Computed values

We ran PBEsol on RuTi<sub>2</sub>O<sub>6</sub> (space group P312) and found that its density of states N(E) averaged over approximately E<sub>F</sub> ± 0.2 eV is 0.408 states/eV per atom, its spin polarization around the Fermi energy is -47.85 % and its largest on-site spin moment is 1.167 Bohr magnetons.
When Cd<sub>5</sub>S<sub>3</sub>SeTe (space group R3m) (8 GPa) is calculated with SOGGA11, the density of states N(E) averaged over approximately E<sub>F</sub> ± 0.2 eV is 0.097 states/eV per atom.
When MnRuRhGe (space group F-43m) (-1% (001) biaxial strain) is calculated with r²SCAN, the density of states N(E) averaged over approximately E<sub>F</sub> ± 0.2 eV is 0.539 states/eV per atom, the mean Fermi velocity ⟨v<sub>F</sub>⟩ is 2.803 10⁵ m/s, the spin polarization around the Fermi energy is 88.28 %, the largest on-site spin moment is 3.567 Bohr magnetons, the strain energy per atom is 2.819 meV per atom and the average in-plane normal stress (+ tensile, − compressive) is -3.141 GPa.
When TiTaCr<sub>4</sub> (space group F-43m) is calculated with HSE06, the density of states N(E) averaged over approximately E<sub>F</sub> ± 0.2 eV is 0.368 states/eV per atom.
When Fe<sub>4</sub>STe<sub>3</sub> (space group P4mm) is calculated with r2SCAN+rVV10, the density of states N(E) averaged over approximately E<sub>F</sub> ± 0.2 eV is 0.682 states/eV per atom, the spin polarization around the Fermi energy is -4.36 % and the largest on-site spin moment is 2.965 Bohr magnetons.
We ran PBEsol on Hf<sub>3</sub>ZnO (space group Cmcm) (in the unit cell of Hf<sub>3</sub>NiO) and found that its density of states N(E) averaged over approximately E<sub>F</sub> ± 0.2 eV is 0.603 states/eV per atom.
When HfTaCoSi2 (space group I-4m2) is calculated with MN12-SX, the density of states N(E) averaged over approximately E<sub>F</sub> ± 0.2 eV is 0.414 states/eV per atom, the spin polarization around the Fermi energy is 15.22 % and the largest on-site spin moment is 1.831 Bohr magnetons.
We ran PBEsol on LaRuVSi2 (space group I-4m2) and found that its density of states N(E) averaged over approximately E<sub>F</sub> ± 0.2 eV is 0.806 states/eV per atom, its spin polarization around the Fermi energy is 62.72 %, its Voigt–Reuss–Hill shear modulus is 40.97 GPa, its Young's modulus (Voigt–Reuss–Hill average) is 111.4 GPa, its elastic constant C<sub>11</sub> is 178.4 GPa and its elastic constant C<sub>12</sub> is 116.4 GPa.
We ran HISS on V<sub>4</sub>Mn (space group I4/m) and found that its density of states N(E) averaged over approximately E<sub>F</sub> ± 0.2 eV is 0.678 states/eV per atom.
When NiAs-type NiS (-0.75% (0001) biaxial strain) is calculated with LDA, the density of states N(E) averaged over approximately E<sub>F</sub> ± 0.2 eV is 0.596 states/eV per atom, the strain energy per atom is 1.170 meV per atom and the average in-plane normal stress (+ tensile, − compressive) is -2.093 GPa.
We ran r2SCAN+rVV10 on Ir<sub>4</sub>BSi (space group C2/m) and found that its density of states N(E) averaged over approximately E<sub>F</sub> ± 0.2 eV is 0.541 states/eV per atom.
When hexagonal WC (space group P-6m2) is calculated with r²SCAN, the density of states N(E) averaged over approximately E<sub>F</sub> ± 0.2 eV is 0.132 states/eV per atom, the Voigt–Reuss–Hill shear modulus is 296.6 GPa, the Young's modulus (Voigt–Reuss–Hill average) is 714.8 GPa, the elastic constant C<sub>11</sub> is 737.5 GPa, the elastic constant C<sub>12</sub> is 239.6 GPa and the elastic constant C<sub>13</sub> is 176.7 GPa. Measurements on it find a shear modulus of 282 GPa (hexagonal), a Young's modulus of 696 GPa (simple hexagonal), a C11 of 720 GPa (single crystal, ultrasonic pulse-echo), a C12 of 254 GPa (single crystal) and a C13 of 267 GPa (single crystal).
We ran PBEsol on Mg4PdZn2 (space group R-3m) and found that its density of states N(E) averaged over approximately E<sub>F</sub> ± 0.2 eV is 0.306 states/eV per atom.
We ran PBEsol on CrRh4 (space group I4/m) (-3% biaxial strain in the (001) plane) and found that its density of states N(E) averaged over approximately E<sub>F</sub> ± 0.2 eV is 1.117 states/eV per atom, its spin polarization around the Fermi energy is 12.70 %, its largest on-site spin moment is 1.248 Bohr magnetons, its strain energy per atom is 34.47 meV per atom and its average in-plane normal stress (+ tensile, − compressive) is -14.49 GPa.
We ran PBEsol on Ti<sub>5</sub>Pt (space group Cmmm) (+2% [010] uniaxial strain) and found that its density of states N(E) averaged over approximately E<sub>F</sub> ± 0.2 eV is 1.264 states/eV per atom, its strain energy per atom is 1.724 meV per atom and its stress along the uniaxial loading direction (positive for tension) is 2.281 GPa.
When C11b Cr<sub>2</sub>Al (uniaxial ε_[100] = +2%, ε<sub>⊥</sub> = 0) is calculated with MS-B86bl, the density of states N(E) averaged over approximately E<sub>F</sub> ± 0.2 eV is 0.777 states/eV per atom and the mean Fermi velocity ⟨v<sub>F</sub>⟩ is 3.015 10⁵ m/s.